First-principles data

| compound | space group | theory | result | experimental value |
|---|---|---|---|---|
| HgPdCl6 | P-31c | r2SCAN+rVV10 | mn* parallel to the (001) plane 9.9 m₀; effective mass of electrons along the crystallographic c axis 3.9 m₀ | - |
| CsN3S2O4 | P21/c | r2SCAN | electron m* (∥ b) 20 m₀; me* at 14° from c 30 m₀ | - |
| TlMnAlF6 | Imma | r2SCAN+U | electron effective mass along [100] 0.81 m₀; electron m* (∥ b) 2.4 m₀; effective mass of electrons along the crystallographic c axis 3.0 m₀ | - |
| anatase-type stannic oxide | - | r2SCAN | mn* parallel to the (001) plane 0.26 m₀; effective mass of electrons along the crystallographic c axis 0.24 m₀ | SnO2 (P42/mnm): electron mass = 0.299 m_e (in the basal plane, submillimetre cyclotron resonance), electron mass = 0.23 m_e (along c, directional mass) |
| C4H12Cl4FeN | Pma2 | r2SCAN+rVV10 | effective mass of electrons along the crystallographic c axis 11 m₀; electron m* (∥ b) 19 m₀ | - |
| CsRbCa2P2 | P4mm | r2SCAN+rVV10 | mn* parallel to the (001) plane 0.30 m₀; effective mass of electrons along the crystallographic c axis 0.44 m₀ | - |
| Y6AmO12 | R-3 | r2SCAN | mn* parallel to the (001) plane 9.6 m₀; effective mass of electrons along the crystallographic c axis 10 m₀ | - |
| In2UBr4Cl2 | C2/m | r2SCAN+U | electron effective mass me* at 24° to [101] 15 m₀; electron m* (∥ b) 34 m₀ | - |
| Ba3Cu2HgO6 | P4/mmm | r2SCAN | mn* parallel to the (001) plane 0.57 m₀ | - |
| C16H12I2 | R-3m | r2SCAN+rVV10 | mn* parallel to the (001) plane 2.3 m₀; effective mass of electrons along the crystallographic c axis 0.74 m₀ | - |
| CuScSnS3 | Cmc21 | r2SCAN | electron effective mass along [100] 0.37 m₀; electron m* (∥ b) 1.7 m₀; effective mass of electrons along the crystallographic c axis 4.6 m₀ | - |
| Cs8HfMo6O24 | C2/m | r2SCAN | CB effective mass me* at 16° from the a* direction 4.0 m₀; me* at 16° from c 23 m₀; electron m* (∥ b) 35 m₀ | - |